Computed values

We ran HSE06 on ordered Ca₃Sn₀.₅Si₀.₅O (Fm-3m, #225) and found that its volume per atom is 22 Å³ per atom.
When CsCaHClF (Pmmm, #47) is calculated with HSE06, the volume per atom is 24 Å³ per atom.
We ran PBEsol on Cu₃AgSi₂Se₆ (P1, #1) and found that its volume per atom is 21 Å³ per atom.
In the lab, NbC (Fm-3m) shows a volume of 11.16 Å³/atom (diffraction). When NbC (P-6m2) is calculated with HSE06, the volume per atom is 11 Å³ per atom.
When FrSnTe₃ (P-1, #2) is calculated with r²SCAN+D3(BJ)-ATM, the volume per atom is 44 Å³ per atom.
When Ru₄Ga (I4/m, #87) is calculated with SOGGA, the volume per atom is 13 Å³ per atom.
When Sr2AgPd3Al4 (P-4m2) is calculated with PBEsol, the volume per atom is 20 Å³ per atom.
When La₂FeRhGe₄ (Pm, #6) is calculated with PET-OMat-S (machine-learned potential), the volume per atom is 20 Å³ per atom.
When GaAl₂AsSb₂ (I-4m2, #119) is calculated with r²SCAN+D3(BJ)-ATM, the volume per atom is 27 Å³ per atom.
We ran optPBE-vdW on ordered WTe₁.₂₅S₀.₇₅ (Cm, #8) and found that its volume per atom is 24 Å³ per atom.
We ran PBEsol on ZnInGaSe₂Te₂ (C2, #5) and found that its volume per atom is 28 Å³ per atom.
When CsKPdH4 (I-4m2) is calculated with r2SCAN, the volume per atom is 22 Å³ per atom.
We ran r2SCAN on Ca₂Bi₂O₇ (Imma, #74) and found that its volume per atom is 14 Å³ per atom.
When Ca₂Cd₂P₃ (C2/m, #12) is calculated with HSE06, the volume per atom is 22 Å³ per atom.
We ran HSE06 on HfFe₄Ni (F-43m, #216) and found that its volume per atom is 14 Å³ per atom.
We ran GAM on Al2In2NPAs2 (Pmm2) and found that its volume per atom is 22 Å³ per atom.
When Ca₂ZnNBi (P4/mmm, #123) is calculated with r2SCAN, the volume per atom is 21 Å³ per atom.
We ran r2SCAN on CsRb3Ni2Bi4 (Amm2) and found that its volume per atom is 37 Å³ per atom.
When ordered Hg₀.₄Zn₀.₆Se (Imm2, #44) is calculated with PBEsol, the volume per atom is 25 Å³ per atom.
We ran PET-OMat-S (machine-learned potential) on ScFeRuCP (Cmc2₁, #36) and found that its volume per atom is 13 Å³ per atom.
We ran HSE06 on TaTiSi (P4/mbm, #127) and found that its volume per atom is 16 Å³ per atom.
When Sc₃Zr (Pmmn, #59) is calculated with MACE-MPA-0 (machine-learned potential), the volume per atom is 23 Å³ per atom.
When ordered In₀.₂Al₀.₆Ga₀.₂P₀.₆As₀.₄ (Cm, #8) is calculated with GFN1-xTB (tight binding), the volume per atom is 22 Å³ per atom.
When Mg2Cd2Se3Te (R3m) is calculated with MACE-MPA-0+D3(BJ) (machine-learned potential), the volume per atom is 29 Å³ per atom.